A (11-20) thin film of HgZnS2 (thickness ≈ 8 Å, indices referred to the ordered cell) was studied in MS-B86bl, where its theoretical energy gap equals 1.69 eV.

HfTe (P-6m2) was studied in HSEsol, where its theoretical energy gap equals 0.00 eV.

Measurements on bulk Cd2ZnSe3 (alloy, P63mc) find a band gap of 1.99 eV (295 K, photoluminescence). A (11-20) slab of Cd2ZnSe3 (P3m1) (d_slab = 6.3 Å) was studied in r2SCAN, where its theoretical energy gap equals 2.01 eV.

Within HSEsol, LaCuAlSi2 (I-4m2) is found to have a theoretical energy gap of 0.00 eV.

La3SnSb2 (Immm) was studied in LDA, where its theoretical energy gap equals 0.00 eV.

Within HSE06, the (100) surface of La3IrPt2 (C2/m) (6.9 Å film) is found to have a theoretical energy gap of 0.00 eV.

Within r2SCAN, a (110) slab of Hf3Pd5 (P4/mmm) (d_slab = 4.8 Å) is found to have a theoretical energy gap of 0.00 eV.

antimony thiophosphate (C222_1) was studied in r2SCAN, where its theoretical energy gap equals 2.11 eV.

Within HSE06, the (010) surface of La6GeTe3S2 (C2/m) (12.9 Å film) is found to have a theoretical energy gap of 0.00 eV.

In experiments on bulk ZrI2 (α (β-MoTe2 type), P21/m), the band gap is 0.1 eV (approximate, electrical). A sheet of α-ZrI2 (P21/m) (1 layer) was studied in HSE12, where its theoretical energy gap equals 0.96 eV.

Within PBEsol, Mg4ZnSn3 (P4/mmm) is found to have a theoretical energy gap of 0.00 eV.

Within PBEsol+DMFT, a (111) slab of NbW (Fd-3m) (d_slab = 11.1 Å) is found to have a theoretical energy gap of 0.00 eV.

MnRh3Al4 (P4/mmm) was studied in PBEsol+DMFT, where its theoretical energy gap equals 0.00 eV.

Within HISS, TiTa2Se4 (C2/m) is found to have a theoretical energy gap of 0.00 eV.

Within HSE06, cubic perovskite BaRuO3 (Pm-3m) is found to have a theoretical energy gap of 0.00 eV.

The (100) surface of Rb2PbO3 (Pnma) (9.1 Å film) was studied in HSE06, where its theoretical energy gap equals 1.75 eV.

Within PBEsol, BaMg2FeH8 (P-3m1) is found to have a theoretical energy gap of 1.33 eV.

A (11-20) slab of Au2Cu2Sn3Bi (P3m1) (d_slab = 6.4 Å) was studied in HSE06, where its theoretical energy gap equals 0.00 eV.

Within HSE06, a (001) slab of Rh2AsSb (P2_1/c) (d_slab = 14.4 Å) is found to have a theoretical energy gap of 0.00 eV.

A (110) slab of Ag9Cu (P4/m) (d_slab = 13.5 Å) was studied in HSE06, where its theoretical energy gap equals 0.00 eV.

Within HSE06, a (10-10) slab of Sc2HfZn6 (P6/mmm) (d_slab = 6.4 Å) is found to have a theoretical energy gap of 0.00 eV.

KFeGaH6 (C2) was studied in HSE06, where its theoretical energy gap equals 3.50 eV.

In the lab, bulk LaNiO3 (R-3c) shows a band gap of 0 eV (a metal, no gap). Within HSE06, a (11-20) slab of LaNiO3 (R-3c) (d_slab = 8.1 Å) (remark: doubtful) is found to have a theoretical energy gap of 0.44 eV.

Within r2SCAN, a (110) slab of TaNbWRu (F-43m) (d_slab = 9.0 Å) is found to have a theoretical energy gap of 0.00 eV.

A (0001) slab of Rh3In4 (R-3m) (d_slab = 21.7 Å) was studied in vdW-DF-cx, where its theoretical energy gap equals 0.00 eV.

Within HSE12, a (110) slab of Hf2FeCu (P4/mmm) (d_slab = 8.8 Å) is found to have a theoretical energy gap of 0.00 eV.

Within HSE06, Cs2ScAgF6 (Fm-3m) is found to have a theoretical energy gap of 5.68 eV.

The (001) surface of Rh2In9 (P21/c) (4.8 Å film) was studied in r2SCAN, where its theoretical energy gap equals 0.00 eV.

Measurements on bulk W (β, Pm-3n) find a band gap of 0 eV (a metal, no gap). A (110) slab of A15 tungsten (d_slab = 15.1 Å) was studied in HSE03, where its theoretical energy gap equals 0.00 eV.

TiNb2 (I4/mmm) was studied in r2SCAN+SOC, where its theoretical energy gap equals 0.00 eV.

In the lab, ZnO (P63mc) shows a band gap of 3.37 eV (300 K). zinc oxide (I4/m) was studied in HSE06, where its theoretical energy gap equals 2.77 eV.

Within HISS+SOC, the (100) surface of In5P3Sb2 (C2) (4.8 Å film) is found to have a theoretical energy gap of 0.00 eV.